Simulation summary

* ordered Ga0.25Al0.75Sb0.5As0.5 (Amm2), neutral native Sb interstitial (Sb_i), 32-atom cell, from the pure elements: r2SCAN (remark: doubtful: it includes the strain energy of another functional's geometry) energy of formation 3.76 eV
* ordered W0.5Mo0.5S2 (P-6m2), under -3% of biaxial strain in the (0001) plane: PBE0 theoretical maximum gap around the Fermi energy 2.250 eV, theoretical occupied-unoccupied gap 2.250 eV; vs measured: unstrained W0.5Mo0.5S2 (alloy, P63/mmc): band gap 1.4 eV (photoluminescence at ambient conditions)
* PtAs2, thin film exposing the (001) face, about 11 Å thick: PBEsol electronic DOS in a window of about ±0.2 eV centered on the Fermi energy 0.421 states/eV per atom
* ordered CdSe0.75S0.25 (P-43m): SCAN mixing enthalpy with respect to F-43m CdS and F-43m CdSe 2.612 meV atom⁻¹
* wurtzite AlN(10-10) surface (P63mc), 13.5 Å film: HSE06@PBE theoretical minimum vertical band gap 4.121 eV; vs measured: bulk AlN (wurtzite, P63mc): band gap 5.9 eV (300 K)
* Sb2Se2Te (R3m), freestanding sheet, 2 layers: PBE+D3(BJ) theoretical minimum vertical band gap 0.408 eV
* ordered Al0.5In0.5N (P-4m2): r2SCAN Debye temperature (elastic) 556.9 K
* tetragonal CrB(110) surface (I41/amd), 6.1 Å film: r2SCAN theoretical E_gap 0.00 eV; vs measured: bulk CrB (orthorhombic, Bf type, Cmcm): band gap 0 eV (metallic, no gap)
* zincblende GaAs (F-43m), Fe atom occupying a Ga lattice site (FeGa), 1 in 16: HSE06 (remark: doubtful) total spin moment ms of the cell 5 Bohr magnetons
* TiBrCl (P4/nmm), (100) surface, 11.5 Å film: PBEsol (remark: doubtful: it includes the strain energy of another functional's geometry) surface formation energy 0.29 J m⁻²
* PtTe2(11-20) surface (P-3m1), 8.1 Å film: LDA average nearest-neighbor distance ⟨dNN⟩ 2.583 Å, height difference between the highest and lowest nuclei in the film 5.959 Å, separation of the closest pair of atoms 2.560 Å
* tetragonal Mn2As(001) surface, 12.6 Å film: PBE electronic DOS in a window of about ±0.2 eV centered on the Fermi energy 1.034 states/eV per atom, spin polarisation in the vicinity of the Fermi level -40.52 %, largest on-site spin moment 3.307 Bohr magnetons
* KO4Br(001) surface (I41/a), 9.8 Å film: PBEsol IP 7.61 eV
* ordered In0.5Ga0.5Se (P-3m1), neutral vacancy on the Ga sublattice (VGa), 32-atom cell, from the pure elements: LDA (remark: doubtful: it includes the strain energy of another functional's geometry) energy of formation 2.32 eV
* Si4CGe3 (Amm2), Al atom occupying a Si lattice site (AlSi) (next to 2 C), 1 in 16: PBE lattice parameter a 3.736 Å, b-axis length 7.529 Å, lattice parameter c 10.72 Å, average distance from the impurity site to the 2 nearest atoms 2.269 Å, lattice volume change on a per-atom basis 0.099 %
* HfZr2TaS8 (P2): r2SCAN+D3(BJ) (remark: doubtful) electronic DOS in a window of about ±0.4 eV centered on the Fermi energy 0.279 states/eV per atom
* ordered Sn0.75Si0.25 (P-4m2): r2SCAN volume per atom 31.1 Å3/atom
* MnP-type IrSi(100) surface, 16.7 Å film: PW91 (remark: doubtful: it includes the strain energy of another functional's geometry) surface formation energy 2.45 J m⁻²
* NbBiCl (P3m1): LDA electronic DOS in a window of about ±0.2 eV centered on the Fermi energy 0.566 states/eV per atom, ⟨vF⟩ 4.182 10⁵ m/s
* GaN (P63mc), Mn substituting for Ga, under +4.5% of biaxial strain in the (0001) plane, 1 in 18: PBE lattice parameter a 3.364 Å, lattice parameter c 5.115 Å, average distance from the impurity site to the 4 nearest atoms 2.030 Å, lattice volume change on a per-atom basis -0.593 %
* Li2CuS2 (P-4m2), neutral Cu-on-Li antisite defect (CuLi) (site 1 of 2), under -1.5% of biaxial strain in the (001) plane (on the ordered crystal's own axes), 30-atom cell, from the pure elements: PBE energy of formation 1.56 eV
* rocksalt PbSe(001) surface (Fm-3m), 18.3 Å film: PW91 IP 4.57 eV
* HfNiSi2(100) surface (Pmn21), 3.9 Å film: PBE electronic DOS in a window of about ±0.2 eV centered on the Fermi energy 0.431 states/eV per atom
* CoPdNi(11-20) surface (P3m1), 6.6 Å film: PBE work function Φ 4.52 eV